First-principles data

Compound & Symmetry & Case & Functional & Remark & Result & lab value \\
\hline
bcc Sn & Im-3m & - & revPBE & - & mean density of states in a window of roughly ±0.2 eV centred on EF 0.571 states/eV per atom; mean Fermi velocity ⟨vF⟩ 15.00 10⁵ m/s & - \\
cubic Ir3 Ru1 & Pm-3m, cubic & - & LDA & doubtful: it includes the strain energy of another functional's geometry & mixing energy relative to Ir and Ru in the Fm-3m structure -59.37 meV per atom & - \\
CsCl-type RhMg & - & - & r²SCAN & - & electron-phonon coupling strength λ 0.185; electron mean free path λ (300 K) 18.40 nm & - \\
stishovite (SiO2) & - & at 16 GPa & HSE06@PBE & - & computed Eg (direct) 8.393 eV & SiO2 (P42/mnm) at ambient pressure: optical gap 8.75 eV (single crystal, 290 K, optical absorption threshold) \\